Computed values

SnGeSi5C (space group I-4) / r²SCAN / density ρ: 3.833 g cm⁻³ / mean nearest-neighbour (NN) spacing: 2.128 Å / a-axis length: 5.367 Å / lattice parameter c: 10.34 Å / mean Ge–neighbor distance (4 nearest neighbors): 2.394 Å / mean Sn–neighbor distance (4 nearest neighbors): 2.592 Å
LaZrNi2Ge2 (space group P-3m1) / HSE06 / computed VBM–CBM gap: 0.00 eV
Hf3TiP5 (space group Cm) / PET-MAD-S 1.6 (machine-learned potential) / polycrystalline shear wave velocity: 3.324 km s⁻¹ / Debye temperature ΘD from the average sound velocity: 412.4 K
AgCu7 (space group Fmmm) / r2SCAN+SOC / electronic density of states near the Fermi level (within about 0.4 eV): 0.287 states/eV per atom
MgLa2Y (space group C2/m) / r2SCAN+SOC (remark: doubtful: it includes the strain energy of another functional's geometry) / formation energy: -0.05 eV/atom
In2AlN3 (space group I-4m2), (100) face, 6.7 Å thick film / LDA / electron affinity: 4.84 eV
ScTiNi (space group Pnma), Zr_Sc, site fraction 1/8 / PBEsol / electronic density of states near the Fermi level (within about 0.4 eV): 0.877 states/eV per atom
Sc2FeAg (space group P4/mmm) / PBEsol / electronic density of states near the Fermi level (within about 0.4 eV): 0.597 states/eV per atom
Cu2CrSnS4 (space group P-42m) / PBEsol / mean atomic volume: 19.6 Å^3/atom
perovskite calcium titanium trioxide (space group Pnma), Sr_Ca, site fraction 1/8 / r2SCAN+rVV10 (remark: doubtful: it includes the strain energy of another functional's geometry) / ΔE_sub: 0.20 eV
CaIrNiP2 (space group I-4m2) / TM (remark: doubtful: it includes the strain energy of another functional's geometry) / formation energy: -0.78 eV/atom
VCo2NiSi5 (space group P3m1), (11-20) face, 7.5 Å thick film / BEEF-vdW / electron work function: 4.95 eV
Sr4CaCdPNBi2 (space group P4mm) / r²SCAN / mean atomic volume: 30.5 Å^3/atom
AuCu5 (space group P-62m) / PBEsol / formation energy: 0.00 eV/atom
YTiPt (space group P-62m) / r²SCAN / formation energy: -0.89 eV/atom
Pd8Cu (space group I4/mmm), (110) face, 11.5 Å thick film / r2SCAN+SOC (remark: doubtful: it includes the strain energy of another functional's geometry) / surface energy: 1.71 J/m2
zinc metavanadate (space group Amm2), neutral He_i, supercell size: 36 atoms / HSE06 / computed maximum bandgap in the neighbourhood of the Fermi energy: 3.309 eV / computed HOMO-LUMO energy gap ΔEHL: 3.309 eV; vs measured: undoped ZnV2O6 (C2/m): band gap 2.09 eV (powder, diffuse reflectance)
NbCr2Se6, neutral V_Se (next to 2 Cr and 1 Nb) in a sheet, supercell size: 27 atoms / LDA / electronic density of states near the Fermi level (within about 0.4 eV): 0.617 states/eV per atom / spin polarisation in the vicinity of the Fermi level: 22.12 % / max. atomic spin moment ms: 2.492 μB
Mo6CoPt (space group P4/mmm), neutral Mo_Co, supercell size: 32 atoms / PBEsol / electronic density of states near the Fermi level (within about 0.4 eV): 0.994 states/eV per atom / spin polarisation in the vicinity of the Fermi level: -3.60 % / total magnetic moment per cell: 1.494 μB / max. atomic spin moment ms: 0.452 μB
Nb2Pt, (101) film, about 12 Å thick, with V for the outermost Nb / HSE12s / electronic density of states near the Fermi level (within about 0.2 eV): 0.637 states/eV per atom / spin polarisation in the vicinity of the Fermi level: -2.42 % / max. atomic spin moment ms: 2.485 μB
BaAu3Si (space group C2/m), neutral V_Au (8-fold site), supercell size: 30 atoms, reference: pure elements / MACE-MPA-0 (machine-learned potential) / ΔEf: 0.69 eV
TiTaC2 (space group I4_1/amd), Si_C, site fraction 1/16 / SevenNet-0 (machine-learned potential) / ΔE_sub: 2.88 eV
NiCu5Al4 (space group P3m1), Si_Al (site 1 of 4), 25% Si-doped / HSE06 (remark: doubtful) / total magnetic moment per cell: 1.228 μB / max. atomic spin moment ms: 1.216 μB
FeNiSe4 (space group P21/c), (010) surface, 11.6 Å film / PBEsol / surface energy: 0.60 J/m2
Rb2CdSn (space group Cmcm), neutral V_Cd, supercell size: 32 atoms, reference: pure elements / PBEsol / ΔEf: 1.35 eV
Mg2Rh (space group I4/mmm) / SevenNet-l3i5 (machine-learned potential) / formation energy: -0.43 eV/atom
MgPd2Cu (space group C2/m), Zn_Cu, site fraction 1/8 / HSE06 (remark: doubtful: it relaxed to a cell whose proportions differ from the given one's by over 8%) / ΔE_sub: -0.81 eV
Ba4SeSTe2 (space group Pmm2) / r²SCAN / polycrystalline shear wave velocity: 2.070 km s⁻¹ / Debye temperature ΘD from the average sound velocity: 201.2 K
SrCaMnSe3 (space group Cmcm), Ag_Mn, site fraction 1/6 / TM (remark: not the ground state; doubtful: it includes the strain energy of another functional's geometry) / ΔE_sub: 0.82 eV
VWFe2, (110) thin film, around 8 Å in thickness / HSE06 / electronic density of states near the Fermi level (within about 0.2 eV): 0.617 states/eV per atom
Hf3ZnO (space group Cmcm), Ni_Zn, site fraction 1/6 / r2SCAN+rVV10 / electronic density of states near the Fermi level (within about 0.4 eV): 0.578 states/eV per atom
SrIn2P2 (space group R-3m), (11-20) face, 8.2 Å thick film / HSE06 / computed VBM–CBM gap: 1.02 eV